Simulation summary

compound  space group  system  method  remark  top optical phonon [cm⁻¹]  expt.
NaPb  #123  -  optB88-vdW  without LO-TO splitting  167  -
NaNbS₂  #194  -  revPBE  without LO-TO splitting  400  -
Al₂Cu  #164  -  r²SCAN  without LO-TO splitting  354  -
ordered CdS₀.₅Se₀.₅  #115  using the Hg₂SSe cell parameters  MACE-MPA-0 (machine-learned potential)  without LO-TO splitting  217  -
ordered Al₀.₅In₀.₅  #123  +4.5% [001] uniaxial strain, lateral dimensions fixed  PET-OMat-S (machine-learned potential)  doubtful: it relaxed to a cell whose proportions differ from the given one's by over 8%; without LO-TO splitting  153  -
NaCl-type barium monoxide  -  P = 1 GPa  revTPSS  without LO-TO splitting  115  BaO (Fm-3m) at ambient pressure: highest zone-centre phonon = 146 cm⁻¹ (infrared TO mode)
BiSbSeTe₂  #160  -  PET-OMAD-S+D3(BJ) (machine-learned potential)  without LO-TO splitting  171  -
CdCl2-type nickel dichloride  -  -  rev-vdW-DF2  without LO-TO splitting  261  -